First-principles data

Measurements on WSi2 (I4/mmm) find a C33 of 552.3 GPa, a C44 of 211.6 GPa and a C66 of 217.5 GPa. HSE06 predicts that tetragonal tungsten disilicide has a C33 of 599 GPa, a C44 of 228 GPa and a C66 of 223 GPa.

Experimentally, AlTiCo2 (Fm-3m) has an ordered moment of 0.35 μB (for Co). B3LYP predicts that Heusler AlTiCo2 has a site-resolved spin magnetic moment of Co of 1.42 μB.

r2SCANh predicts that Cs2AgVS4 in Fddd (on the r2SCAN+rVV10 structure) has a computed electronic band gap of 2.29 eV.

In experiments on In3Yb (Pm-3m), the volume is 24.51 Å³/atom (diffraction). vdW-DF-cx gives AuCu3-type In3Yb an average volume per atom of 23.8 A^3/atom.